formula & space group & system & method & remark & calculated energy gap [eV] & experimental value \\
\hline
MgZnSe$_{2}$ & P-4m2 & +2.25% shear deformation between [100] and [001] & QSGW & - & 3.71 & - \\
Y$_{2}$Ir$_{2}$In & Immm & - & optB86b-vdW & - & 0.00 & - \\
Ca$_{2}$ZrGeN$_{4}$ & P2/m & external pressure of 4 GPa & GW (G₀W₀@r2SCAN) & - & 1.69 & - \\
HfTa & Fd-3m & cell parameters taken from HfW & hybrid DFT (HSE06) & - & 0.00 & - \\
Mg2PbS3 & P-3m1 & +2% biaxial strain in the (0001) plane, other dimensions held & DFT (LDA) & - & 1.35 & - \\
AuIrS$_{2}$ & R-3m & cell parameters taken from AgIrS$_{2}$ & hybrid DFT (HSE06) & - & 1.98 & - \\
Cu$_{2}$TlAlS$_{4}$ & I-42m & - & DFT (LDA) & - & 0.00 & - \\
Li$_{7}$O$_{2}$I$_{3}$ & I4/mmm & - & WC & - & 4.09 & - \\
In$_{2}$TeS$_{4}$ & C2/m & - & PBEsol+D3(BJ) & doubtful: it relaxed to a cell whose proportions differ from the given one's by over 8% & 0.67 & - \\
lanthanum scandate & P6$_{3}$/mmc & - & hybrid DFT (HSE06) & - & 4.92 & LaScO3 (Pnma): band gap = 6.0 eV (onset of optical conductivity) \\
Mn2FeB2 & Cmmm & - & MGGAC & - & 0.00 & - \\
SnCdSeTe & Pmc2$_{1}$ & cell parameters taken from SnGeSeTe & SCAN+rVV10 & - & 0.00 & - \\
HfFeGa$_{5}$ & P4/mmm & - & r2SCAN+rVV10 & - & 0.00 & - \\
Cs$_{2}$SiCl$_{5}$I & I4mm & - & DD-r2SCANH & - & 4.80 & - \\
Sr3GaO & Pm-3m & - & DFT (LDA) & - & 0.00 & - \\
BaMgCu & P4/nmm & - & HSE12s & - & 0.00 & - \\
SnGe$_{5}$Se$_{5}$Te & P3m1 & external pressure of 1.5 GPa & hybrid DFT (HSE06) & - & 0.58 & - \\
Cu2InBTe2Se2 & P1 & - & DFT (LDA) & - & 0.48 & - \\
Be$_{2}$SbN$_{3}$ & Cmc2$_{1}$ & cell parameters taken from Be$_{2}$PN$_{3}$ & hybrid DFT (HSE06) & - & 3.81 & - \\
InAl3P3As & Pmm2 & +1.5% biaxial strain in the (001) plane, other dimensions held & hybrid DFT (HSE06) & - & 2.18 & - \\
ScInAl$_{2}$N$_{4}$ & R-3m & - & SOGGA & - & 1.41 & - \\
Li$_{6}$SbO$_{5}$I & F-43m & cell parameters taken from Li$_{6}$PO$_{5}$I & DD-r2SCANH & - & 5.41 & - \\
KCdSbCl$_{6}$ & P312 & (0001) in-plane biaxial strain of -1% & DFT-PBEsol & - & 3.42 & - \\
In$_{3}$GaSeS$_{3}$ & Pm & (001) in-plane biaxial strain of -3%, no out-of-plane cell relaxation & TASK & - & 2.52 & - \\